Computed values

InGaPAs (P-4m2, No. 115)
functional: DFT-PBEsol
calculated electronic band gap: 0.15 eV

NiCdCuAl (F-43m, No. 216), with the lattice vectors of NiPtCuAl
functional: DFT-PBE
magnetization M: 0.00 μB per atom

Ca$_{3}$AsI$_{3}$ perovskite
functional: PET-MAD-S 1.6 (machine-learned potential)
bulk modulus B: 31 GPa

Hf3ZrO8 (P-4m2), +2% biaxial strain in the (100) plane, other dimensions held
functional: DFT (r2SCAN)
remark: doubtful
harmonic mean of the directional hole effective masses: 1.317 m0
E$_{strained}$ − E$_{unstrained}$: 10.17 meV/atom

Bi$_{2}$FeAlO$_{6}$ (R3, No. 146), (0001) plane strained biaxially by +2%
functional: DFT (r2SCAN)
remark: not the ground state
magnetization M: 0.50 μB per atom

CuO (P4$_{2}$/mmc, No. 131), ε_[100] = +2%, uniaxial
functional: DFT-PBEsol
V/N: 10.8 A^3/atom
lab value: unstrained CuO (C2/c): volume = 10.13 Å³/atom (diffraction)

InGaS2 (P-3m1)
functional: PBEsol+D3
formation energy from the elements: -0.65 eV per atom

ZrRu$_{6}$Si$_{6}$ (P6/mmm, No. 191)
functional: BLYP
average DOS within approximately ±0.4 eV of the Fermi level: 0.930 states/eV per atom
highest spin moment of any atom: 0.000 μ_B

orthorhombic PtSi (Pnma, No. 62), (001) plane strained biaxially by +2%, remaining dimensions unchanged
functional: PET-OMAD-S (machine-learned potential)
lowest zone-centre optic mode frequency (negative when imaginary): -34.22 cm-1

NaBr (Pm-3m, No. 221)
functional: PW91
calculated direct band gap: 3.577 eV
lab value: NaBr (NaCl structure, Fm-3m): band gap = 7.5 eV (approximate value)

GaAlSb2 (Cm), -1.5% uniaxial strain along [010]
functional: PET-OMat-S+D3(BJ) (machine-learned potential)
V/N: 28.8 A^3/atom

Fe9Pt2Pd (P4/mmm)
functional: EAM (force field)
lowest zone-centre optic mode frequency (negative when imaginary): 73.26 cm-1

tetragonal Mo$_{2}$B
functional: WC
average DOS within approximately ±0.2 eV of the Fermi level: 0.715 states/eV per atom

h-BN (P63/mmc), -3% biaxial strain in the (0001) plane
functional: DFT (LDA)
remark: doubtful
harmonic mean of the directional hole effective masses: 0.887 m0

GeSi2 (P-3m1), +3.6% biaxial strain in the (0001) plane, other dimensions held
functional: GW (G0W0@PBE)
calculated direct band gap: 1.021 eV

AuSbS$_{2}$ (R3m, No. 160)
functional: DFT-PBEsol
V/N: 24.0 A^3/atom